First-principles data

ordered Mg0.25Cd0.75Cu2 (P-4m2) by MACE-MPA-0 (machine-learned potential) → V/N 14.8 Å3/atom
K3PtO2 (P42/mnm) by PBE → V/N 23.4 Å3/atom
In2Ga2PSb3 (Pmm2) by PET-OMat-S (machine-learned potential) → V/N 30.6 Å3/atom
MgAl (Fd-3m) by PET-MAD-S 1.6 (machine-learned potential) → V/N 18.8 Å3/atom
Hg3Zn3Te2SSe3 (P31m) by PBE → V/N 28.2 Å3/atom
B1 HfC by PBE → V/N 12.5 Å3/atom
MnFe2Ni9 (P-3m1) by SevenNet-0 (machine-learned potential) → V/N 11.1 Å3/atom
CSi3 (P3m1) by MACE-MPA-0 (machine-learned potential) → V/N 14.6 Å3/atom
Bi2P2S3 (C2/m) by AM05 (remark: doubtful: the cells may differ in a second way, such as a distortion that only some of them made, so their differences needn't come from the stated change) → V/N 21.7 Å3/atom
Hg4SeS3 (P-43m) by RPBE+D3 → V/N 27.2 Å3/atom
SiC (Pm) by GFN1-xTB (tight binding) → V/N 11.8 Å3/atom [experiment: SiC (R3m): volume = 10.33 Å³/atom (diffraction)]
HfZrTi2O8 (Pm) by PBEsol → V/N 18.4 Å3/atom